Simulation summary

According to PBEsol, Si$_5$C$_4$Ge (Cm) has a DOS near E$_F$ (about ±0.2 eV) of 0.118 states/eV per atom. At the PBE level, Hf$_2$Zr$_2$C$_3$N (R3m) shows a DOS near E$_F$ (about ±0.2 eV) of 0.159 states/eV per atom. At the SCAN level, Ni$_6$Al$_2$BiSb (nickel aluminum bismuth antimonide) (Pmm2) (on the lattice of Ni6In2BiSb) shows a DOS near E$_F$ (about ±0.2 eV) of 0.596 states/eV per atom. At the PW91 level, PdNiGe$_2$ (palladium nickel germanide) (Pmn2$_1$) shows a DOS near E$_F$ (about ±0.2 eV) of 0.308 states/eV per atom. According to PBE, Ta2Si (P-3m1) has a DOS near E$_F$ (about ±0.2 eV) of 0.411 states/eV per atom and an avg. Fermi velocity v$_F$ of 4.722 10⁵ m/s. According to PBE, intermetallic AgAl (Cmmm) (at 10 GPa) has a DOS near E$_F$ (about ±0.2 eV) of 0.257 states/eV per atom and an avg. Fermi velocity v$_F$ of 10.38 10⁵ m/s. According to LDA, AuGaSTe (R3m) has a DOS near E$_F$ (about ±0.2 eV) of 0.105 states/eV per atom. In the lab, LaMnSi2 (Cmcm) shows an ordered moment of 2.07 μB (for Mn, give or take 0.19, at 2 K, by neutron diffraction, on a powder). According to LDA, LaMnSi$_2$ (lanthanum manganese silicide) (Cmcm) has a DOS near E$_F$ (about ±0.2 eV) of 0.548 states/eV per atom, a spin polarization P close to the Fermi level of -21.79 % and a largest atomic spin magnetic moment of 1.630 Bohr magnetons. According to AM05, rock-salt NiC has a DOS near E$_F$ (about ±0.2 eV) of 0.645 states/eV per atom. According to PBEsol, intermetallic CoMg$_2$ (P-3m1) has a DOS near E$_F$ (about ±0.2 eV) of 0.810 states/eV per atom, an avg. Fermi velocity v$_F$ of 3.157 10⁵ m/s, a spin polarization P close to the Fermi level of -52.38 % and a largest atomic spin magnetic moment of 1.337 Bohr magnetons. According to PBE, Mn3Co3Pt2 (P4mm) (-2% biaxial strain in the (001) plane) (remark: not the ground state; doubtful) has a DOS near E$_F$ (about ±0.2 eV) of 0.887 states/eV per atom and an E$_{strain}$ of 7.357 meV/atom. At the rSCAN level, CsCl-type NiAl shows a DOS near E$_F$ (about ±0.2 eV) of 0.379 states/eV per atom and an avg. Fermi velocity v$_F$ of 8.013 10⁵ m/s. When HgSe (F-43m) is measured, the shear modulus is 14.8 GPa (isotropic average of measured elastic constants). According to r2SCAN, NaCl-type HgSe has a DOS near E$_F$ (about ±0.2 eV) of 0.502 states/eV per atom, an avg. Fermi velocity v$_F$ of 6.128 10⁵ m/s, a Voigt–Reuss–Hill shear modulus of 18.50 GPa, a VRH-averaged elastic modulus E of 50.79 GPa, an elastic stiffness c11 of 88.25 GPa and an elastic stiffness c12 of 55.80 GPa. At the r2SCAN+rVV10 level, ReSSe (P-3m1) shows a DOS near E$_F$ (about ±0.2 eV) of 0.631 states/eV per atom. At the PBEsol level, Hf2ZrC3 (Immm) shows a DOS near E$_F$ (about ±0.2 eV) of 0.146 states/eV per atom, a ħω_p (directional average) of 3.365 eV and a direction-averaged ρλ of 29.50 10⁻¹⁶ Ω m². According to PBEsol, a two-dimensional crystal of HfTe$_2$ (hafnium telluride) has a DOS near E$_F$ (about ±0.2 eV) of 0.241 states/eV per atom.